Crystal & Space group & System & Theory & Remark & Result & measured \\
\hline
orthorhombic Al$_{2}$Ga$_{5}$Sb$_{7}$ & Imm2, orthorhombic & - & HSE06 hybrid DFT & - & calculated widest band gap in the vicinity of the Fermi level 1.162 eV; calculated electronic gap between occupied and empty levels 1.162 eV & - \\
trigonal AlGa$_{4}$YN$_{6}$ & P3m1, trigonal & $\mathrm{C_{N}}$ defect (site 6 of 6), 16.7% C doping & r2SCAN meta-GGA & doubtful & calculated widest band gap in the vicinity of the Fermi level 0.701 eV & - \\
orthorhombic ZnNa$_{2}$Br$_{4}$ & Pnma, orthorhombic & $\mathrm{Va_{Br}}$[0] defect (site 1 of 3), periodic cell with 28 atoms & HSE06@PBE & - & calculated widest band gap in the vicinity of the Fermi level 2.745 eV; calculated electronic gap between occupied and empty levels 1.229 eV; net μ$_{spin}$ per cell 1 Bohr magnetons; highest spin magnetic moment among all atomic sites 0.285 Bohr magnetons & - \\
trigonal Zn$_{2}$MgO$_{3}$ & P3m1, trigonal & $\mathrm{N_{O}}$ defect (site 3 of 6), 16.7% N doping & DFT-LDA & doubtful & calculated widest band gap in the vicinity of the Fermi level 0.358 eV & Zn2MgO3 (alloy, P63mc): band gap 3.99 eV (film, optical transmission) \\
orthorhombic HfZr$_{2}$SiO$_{8}$ & Cmm2, orthorhombic & $\mathrm{Va_{Zr}}$[0] defect (site 2 of 2), periodic cell with 24 atoms & DFT (PBE) & - & calculated widest band gap in the vicinity of the Fermi level 2.181 eV; calculated electronic gap between occupied and empty levels 0.000 eV & - \\
SnGe5N8 & Pm & - & HSE06@PBE & - & calculated widest band gap in the vicinity of the Fermi level 2.987 eV; calculated electronic gap between occupied and empty levels 2.987 eV & - \\
orthorhombic Cu$_{3}$AsS$_{4}$ & Pmn2$_{1}$, orthorhombic & - & DFT (PBE) & - & calculated widest band gap in the vicinity of the Fermi level 1.076 eV; calculated electronic gap between occupied and empty levels 0.000 eV & band gap 1.24 eV \\
Sn2HfGeN4 & Cm & Sb substituting for Sn (site 1 of 2), 25% Sb & DFT (PBEsol) & - & calculated widest band gap in the vicinity of the Fermi level 1.096 eV; calculated electronic gap between occupied and empty levels 0.000 eV & - \\
cubic GeC$_{7}$ & P$\bar{4}$3m, cubic & - & HSE06@PBE & - & calculated widest band gap in the vicinity of the Fermi level 3.481 eV; calculated electronic gap between occupied and empty levels 3.481 eV & - \\
monoclinic InSc$_{5}$N$_{6}$ & P2/m, monoclinic & $\mathrm{O_{N}}$ defect (site 1 of 4), 1/12 substitution & DFT (PBE) & - & calculated widest band gap in the vicinity of the Fermi level 0.684 eV; calculated electronic gap between occupied and empty levels 0.000 eV & - \\
orthorhombic HgMg$_{3}$O$_{4}$ & Cmmm, orthorhombic & $\mathrm{Va_{O}}$[0] defect (next to 2 Hg and 4 Mg), periodic cell with 32 atoms & HSEsol & - & calculated widest band gap in the vicinity of the Fermi level 2.465 eV; calculated electronic gap between occupied and empty levels 2.465 eV & - \\
Ga2AlAs3 & P3m1 & Fe substituting for Ga (site 1 of 2), 1 in 8 & HSE06 hybrid DFT & - & calculated widest band gap in the vicinity of the Fermi level 0.870 eV; calculated electronic gap between occupied and empty levels 0.870 eV; net μ$_{spin}$ per cell 5 Bohr magnetons; highest spin magnetic moment among all atomic sites 3.746 Bohr magnetons & - \\
monoclinic Al$_{3}$Sc$_{2}$YN$_{6}$ & Cm, monoclinic & $\mathrm{Va_{N}}$[0] defect (site 1 of 6), periodic cell with 24 atoms & HSE06 hybrid DFT & doubtful & calculated widest band gap in the vicinity of the Fermi level 1.128 eV; net μ$_{spin}$ per cell 0.250 Bohr magnetons; highest spin magnetic moment among all atomic sites 0.034 Bohr magnetons & - \\
gallium(II) sulfide & - & $\mathrm{Va_{Ga}}$[0] defect in a sheet, periodic cell with 36 atoms & HSE06 hybrid DFT & - & calculated widest band gap in the vicinity of the Fermi level 2.126 eV; calculated electronic gap between occupied and empty levels 0.234 eV; highest spin magnetic moment among all atomic sites 0.183 Bohr magnetons & - \\
CdZnSnO4 & Pmma & - & DFT (PBE) & - & calculated widest band gap in the vicinity of the Fermi level 0.380 eV; calculated electronic gap between occupied and empty levels 0.380 eV & - \\
Sc3Al2N5 & C2/m & - & HSEsol & - & calculated widest band gap in the vicinity of the Fermi level 1.605 eV; calculated electronic gap between occupied and empty levels 1.605 eV & - \\